Formula, Symmetry, Case, measured, Method, Remark, V/N [Å^3/atom]
wurtzite indium monoantimonide, -, -, InSb (F-43m): volume = 34.12 Å³/atom (diffraction), PET-MAD-S 1.6 (machine-learned potential), -, 35.0
C2 Si1 Sn1, P-4m2, -, -, rSCAN, -, 12.9
Ge2 Hf1 Si2 Ti1, C2, "biaxial ε∥ = +1.2%, (001) plane", -, MACE-MPA-0 (machine-learned potential), -, 16.3
Nb1 W5, Cmmm, -, -, PET-MAD-S 1.6 (machine-learned potential), -, 16.3
ScCuOTe, Pmm2, -, -, GGA-PBEsol, -, 17.7
CdMnTe2, Cm, -, -, PET-OMat-S (machine-learned potential), -, 34.1
Ag2 Cr1 O5 Si1, P4/nmm, -, -, PBE+U, -, 12.7
Cs1 F4 Li1 Zn1, P4/mmm, under an applied pressure of 4 GPa, -, GGA-PBE, -, 15.6
Hf1 O12 Pb4 Sn2 Zr1, Amm2, "biaxial ε∥ = +0.5%, (100) plane", -, PET-OMAD-S (machine-learned potential), -, 14.1
Hf1 N7 Ti4 V2, R3m, "biaxial ε∥ = -0.75%, (0001) plane", -, GGA-PBEsol, -, 9.3
C1 Hf1 N2 W2, P3m1, -, -, revTPSS, -, 10.7
Nb7 Zr1, P2/m, "biaxial ε∥ = -0.75%, (100) plane", -, ADP (force field), -, 18.1
hexagonal BaVSe3, -, "biaxial ε∥ = -1%, (0001) plane", unstrained BaVSe3 (P63/mmc): volume = 24.87 Å³/atom (diffraction), PET-OMat-S (machine-learned potential), -, 25.3
sodium hexafluoroarsenate(V) (NaAsF6), Fm-3m, -, -, rev-vdW-DF2, -, 16.8
S1 Se1 Zn2, P-4m2, "biaxial ε∥ = +2.4%, (110) plane", -, Stillinger-Weber (force field), -, 21.9
Al2 Ga2 Pd7, P-6m2, -, -, GGA-PBE, -, 15.9
Hf2 Mo1 Si4 Ti1, Pm, "biaxial ε∥ = +1%, (001) plane", -, GGA-PBE, -, 16.0
ScInN2, P3m1, -, -, GGA-PBE, -, 15.5
Pb2 S1 Se1, R-3m, starting from the monoclinic Cm structure, -, BLYP, -, 31.0
Ta, Im-3m, -, volume = 18.06 Å³/atom (diffraction), optB88-vdW, -, 18.1
gallium monoselenide (GaSe), I4/mcm, under uniaxial strain of -2.4% in the [110] direction, unstrained GaSe (P63/mmc): volume = 24.13 Å³/atom (diffraction), r²SCAN, -, 23.5
Pt2NiSi6, Immm, -, -, SevenNet-l3i5 (machine-learned potential), -, 15.3
Ge4 Mo1 V1, P2_1/m, -, -, SevenNet-0 (machine-learned potential), -, 15.8
zinc-blende mercury(II) telluride, -, under an applied pressure of 2 GPa, HgTe (F-43m) at ambient pressure: volume = 33.85 Å³/atom (diffraction), GGA-PBE, -, 34.9
S4 Ti1 Zr1, P-4m2, under an applied pressure of 6 GPa, -, GFN1-xTB (tight binding), -, 17.4
Au2 Li1, P-3m1, -, -, GGA-PBE, -, 16.5
As1 Hg2 I1, R3m, -, -, PBE+D3(BJ), -, 33.8
Cu1 K1 Li2 O2, I4mm, -, -, AM05, -, 13.3
Al1 As2 Bi2 Ga3, Cm, -, -, PET-OMat-S (machine-learned potential), -, 28.4
Li5TaO5, C2/m, -, -, r²SCAN, -, 9.7
YFO (YFeO3), P6_3/mmc, "biaxial ε∥ = +4.5%, (0001) plane", unstrained YFeO3 (Pnma): volume = 11.19 Å³/atom (diffraction), GGA-PBEsol, not the ground state, 12.6
orthorhombic potassium metaniobate, -, Amm2 symmetry before relaxation, volume = 12.94 Å³/atom (diffraction), MACE-MPA-0 (machine-learned potential), -, 13.7